Simulation summary

According to r²SCAN, B2 YZn (Pm-3m) (at 2 GPa) has a density of states within about 0.2 eV of the Fermi level of 0.928 states/eV per atom and a mean Fermi velocity of 3.659 10⁵ m/s.

At the DFT-LDA level, Nb4AsP3 (Pmm2) shows a density of states within about 0.2 eV of the Fermi level of 0.147 states/eV per atom.

At the r²SCAN level, tetragonal AgZrHf2 (P4/mmm) (cell parameters taken from Hf2NbAg) shows a density of states within about 0.2 eV of the Fermi level of 1.041 states/eV per atom, a mean Fermi velocity of 3.806 10⁵ m/s, a Drude plasma energy (mean over directions) of 5.071 eV, a Drude plasma energy (in the basal plane) of 5.510 eV, a Drude plasma energy (along c) of 4.054 eV and a resistivity times mean free path, ρλ (mean over directions) of 8.758 10⁻¹⁶ Ω m².

At the HSE12 level, monoclinic V2NiTe4 (C2/m) shows a density of states within about 0.2 eV of the Fermi level of 0.304 states/eV per atom.

At the WC level, orthorhombic Bi2Sc4AsTe (Cmmm) shows a density of states within about 0.2 eV of the Fermi level of 0.396 states/eV per atom.

At the SCAN level, cubic GaCo4Y (F-43m) (ε_[001] = -3%, uniaxial) shows a density of states within about 0.2 eV of the Fermi level of 0.874 states/eV per atom, a spin polarisation near the Fermi level of -41.52 % and a largest spin moment on one atom of 1.718 μB. As measured, unstrained GaCo4Y (alloy, P6/mmm) has an ordered moment of 1 μB (for Co, 293 K, neutron powder diffraction).

According to HSE12s, orthorhombic Ti2Ta2CN (Imm2) has a density of states within about 0.2 eV of the Fermi level of 0.366 states/eV per atom.

At the r²SCAN level, monoclinic ordered Zr0.5Ti0.5NbN (Pm) (cell parameters taken from ZrTiMo2N2) shows a density of states within about 0.2 eV of the Fermi level of 0.364 states/eV per atom, a Drude plasma energy (mean over directions) of 2.991 eV and a resistivity times mean free path, ρλ (mean over directions) of 21.72 10⁻¹⁶ Ω m².

At the HSEsol level, bcc Ba shows a density of states within about 0.2 eV of the Fermi level of 0.992 states/eV per atom and a mean Fermi velocity of 4.681 10⁵ m/s.

According to BEEF-vdW, orthorhombic Cu3BaO4 (Cmmm) (ε_[001] = +4.5%, uniaxial) has a density of states within about 0.2 eV of the Fermi level of 0.283 states/eV per atom, a spin polarisation near the Fermi level of 9.50 %, a largest spin moment on one atom of 0.313 μB, an energy relative to the unstrained cell of 5.011 meV/atom and a uniaxial stress, positive in tension of 2.433 GPa.

At the HSE level, BaPd2Au4 (I4/mmm) shows a density of states within about 0.2 eV of the Fermi level of 0.233 states/eV per atom.

At the r²SCAN level, Hf2Zr3Zn (P4/mmm) shows a density of states within about 0.2 eV of the Fermi level of 1.176 states/eV per atom, a Drude plasma energy (mean over directions) of 4.209 eV, a Drude plasma energy (in the basal plane) of 4.569 eV, a Drude plasma energy (along c) of 3.375 eV, a resistivity times mean free path, ρλ (mean over directions) of 10.31 10⁻¹⁶ Ω m² and a resistivity times mean free path, ρλ (in the basal plane) of 8.530 10⁻¹⁶ Ω m².

According to DFT-LDA, monoclinic Nb2Se3 (P21/m) has a density of states within about 0.2 eV of the Fermi level of 0.417 states/eV per atom.

At the SG4 level, tetragonal CuRu2Hf3 (P4/mmm) shows a density of states within about 0.2 eV of the Fermi level of 0.512 states/eV per atom.

According to r²SCAN, TaW2 (Cmcm) (on the lattice of TaNb2) has a density of states within about 0.2 eV of the Fermi level of 0.489 states/eV per atom.

At the HSE level, orthorhombic Si2CGe (Pmn21) (ε_[010] = +2.4%, uniaxial) shows a density of states within about 0.2 eV of the Fermi level of 0.144 states/eV per atom.

At the GGA-PBEsol level, Ti3Pd5 (P4/mmm) shows a density of states within about 0.2 eV of the Fermi level of 0.666 states/eV per atom.

According to HSE, hexagonal CuZrGe (P-62m) has a density of states within about 0.2 eV of the Fermi level of 0.434 states/eV per atom.

At the HSE level, hexagonal AgAu5 (P-62m) (+0.75% [0001]/[11-20] shear strain) shows a density of states within about 0.2 eV of the Fermi level of 0.239 states/eV per atom, an energy relative to the unstrained cell of 0.083 meV/atom and a shear stress of 0.194 GPa.

At the OFR2 level, trigonal Y3As2Bi (P-3m1) (under biaxial strain of +0.8% in the (0001) plane) shows a density of states within about 0.2 eV of the Fermi level of 0.173 states/eV per atom, an energy relative to the unstrained cell of 1.009 meV/atom and a mean in-plane stress, positive in tension of 0.999 GPa.

According to r²SCAN, tetragonal PbGeTe4 (I422) (under biaxial strain of -0.5% in the (001) plane) has a density of states within about 0.2 eV of the Fermi level of 0.137 states/eV per atom, an energy relative to the unstrained cell of 0.454 meV/atom and a mean in-plane stress, positive in tension of -0.451 GPa.

According to DFT-LDA, monoclinic Bi2Al2In3 (C2/m) has a density of states within about 0.2 eV of the Fermi level of 0.421 states/eV per atom.

At the OFR2 level, Ti4PdAu (Cmmm) shows a density of states within about 0.2 eV of the Fermi level of 0.582 states/eV per atom.

According to optB88-vdW, cubic Ni7Ge (Fm-3m) has a density of states within about 0.2 eV of the Fermi level of 1.319 states/eV per atom, a spin polarisation near the Fermi level of -61.33 % and a largest spin moment on one atom of 0.502 μB.

According to GGA-PBEsol, trigonal Sn2AuNi2 (P3m1) (P = 6 GPa) has a density of states within about 0.2 eV of the Fermi level of 0.387 states/eV per atom.

At the DFT-LDA level, tetragonal Hg3AuCa (I4mm) (cell parameters taken from CaAuZn3) shows a density of states within about 0.2 eV of the Fermi level of 0.407 states/eV per atom.

According to r2SCAN+SOC, Ti5W4 (P-3m1) (on the lattice of V5W4) has a density of states within about 0.2 eV of the Fermi level of 1.299 states/eV per atom.

At the r²SCAN level, hexagonal BiTiTe2 (P-6m2) shows a density of states within about 0.2 eV of the Fermi level of 0.409 states/eV per atom, a mean Fermi velocity of 5.418 10⁵ m/s, a spin polarisation near the Fermi level of 34.36 % and a largest spin moment on one atom of 0.703 μB.

At the DFT-LDA level, orthorhombic Rh3Ru (Pmmm) shows a density of states within about 0.2 eV of the Fermi level of 1.119 states/eV per atom, a shear modulus (Hill average) of 196.9 GPa, a Young's modulus (Hill average) of 491.5 GPa, a Poisson's ratio (Hill average) of 0.248, a longitudinal speed of sound in a polycrystal of 6.757 km/s and a transverse speed of sound in a polycrystal of 3.912 km/s.

At the OFR2 level, orthorhombic Al4CuRu3 (Pmmm) shows a density of states within about 0.2 eV of the Fermi level of 0.248 states/eV per atom.

At the WC level, B1 ScSe (under biaxial strain of -1% in the (001) plane) shows a density of states within about 0.2 eV of the Fermi level of 0.613 states/eV per atom and a mean Fermi velocity of 6.473 10⁵ m/s.

According to DFT-LDA, VPbO2 (R-3m) (+1% uniaxial strain along [1-100]) has a density of states within about 0.2 eV of the Fermi level of 0.965 states/eV per atom, a mean Fermi velocity of 2.172 10⁵ m/s, a spin polarisation near the Fermi level of 89.74 % and a largest spin moment on one atom of 1.652 μB.